DFT results

crystal; space group; case; measured; method; remark; magnetic moment [μB per atom]
D019 Fe3Ga; P6_3/mmc, #194; biaxially strained by -0.8% in the (10-10) plane; -; PBEsol; -; 1.55
Co2Fe; C2/c, #15; under uniaxial strain of +2.4% in the [010] direction, other dimensions fixed; -; r2SCAN; -; 2.07
Mn2WCo3Pt3Ni3; P-1, #2; -; -; HSE06; -; 1.34
TaCo2In; Fm-3m, #225; -; -; HSE06; -; 0.60
TaCoSn; F-43m, #216; using the VCoSn cell parameters; -; rSCAN; -; 0.00
inverse Heusler Fe2NiSi; -; -; saturation moment per atom = 1.025 μB (inverse Heusler, Hg2CuTi type, SQUID magnetometry); optB88-vdW; -; 1.14
NbMoCo6; P4/mmm, #123; -; -; PBEsol+SOC; -; 0.46
Sc2Co2MnRuGe4; C222; -; -; r2SCAN; not the ground state; 0.39
LaIrCo2; C2/m; -; -; PBEsol; doubtful: it relaxed to a cell whose proportions differ from the given one's by over 8%; 0.46
PrNi2SiGe; Cmcm, #63; -; -; PBEsol; not the ground state; 0.38
Co5Ir; C2/m, #12; -; -; PBEsol; -; 1.34
Ni6AgSb; P-6m2, #187; -; -; PBEsol+SOC; -; 0.11
ScMnCuPt; F-43m, #216; -; -; HISS; -; 1.14
MgTi2Cu3; P4/mmm, #123; using the MgTi2Pd3 cell parameters; -; r2SCAN; -; 0.34
VSnS3Se; P3m1, #156; -; -; r2SCAN+D3(BJ); -; 0.17
Mn5Fe; Cmmm, #65; -; -; r2SCAN; doubtful; 1.29
Co2Fe3; C2/m, #12; -; -; HSE06; -; 2.53
SrGdAu2Ga2; P-3m1; -; -; v2-sregTM; -; 1.21
CuPtF6; R-3, #148; ε_[0001] = -1%, uniaxial; -; HSE06; -; 0.12
NbFe4Pd; F-43m, #216; -; -; OFR2; -; 1.18
anti-ThCr2Si2-type Gd2BiO2; -; biaxially strained by +2% in the (001) plane; -; SCAN+rVV10; -; 2.81
La4Co3IrGe4; I-42m, #121; -; -; HSE06; -; 0.46
L12 Mn3Ge; -; ε_[001] = +2.4%, uniaxial; unstrained Mn3Ge (D0_22, I4/mmm): saturation moment per atom = 0.23 μB (298 K, composition Mn3.4Ge); WC; -; 1.76
fct CoPt; -; ε_[001] = +2%, uniaxial; unstrained CoPt (P4/mmm): net moment = 1.2 μB/atom; TM; -; 1.13